Computed values

Sc3As2S (space group Immm)
functional: DFT-HSE06
remark: doubtful: the average over energy may be far from the value at the Fermi level itself, and can even change the other way
density of states within about 0.2 eV of the Fermi energy: 0.229 states/eV per atom

Hf3Si4C7 (space group R3m), on the lattice of Ti3Si4C7
functional: DFT-PBEsol
computed lowest direct bandgap: 0.827 eV

RbCl₂ (space group I4/mmm, tetragonal)
functional: DD-RSH-CAM
computed band-gap energy: 6.6 eV

PtPdCd (space group C2/m, monoclinic)
functional: PET-OMat-S (machine-learned potential)
softest optical mode frequency at q = 0 (negative if unstable): 79.97 cm⁻¹

In₃GaAl₂P₆ (space group P3m1, trigonal)
functional: PET-MAD-S 1.6+D3(BJ) (machine-learned potential)
B_0: 75 GPa

SrMgPd₆ (space group P4/mmm, tetragonal)
functional: DFT-r2SCAN
volume: 17 Å3/atom

Pb₂MgS₂Se (space group P3̄m1, trigonal)
functional: DFT-r2SCAN
remark: without LO-TO splitting
ω_max(Γ): 254 cm⁻¹

AgAlSe₂ (silver aluminum selenide) (space group P3m1, trigonal)
functional: PET-OMat-S (machine-learned potential)
volume: 22 Å3/atom
experiment: AgAlSe2 (I-42d): volume 23.83 Å³/atom (diffraction)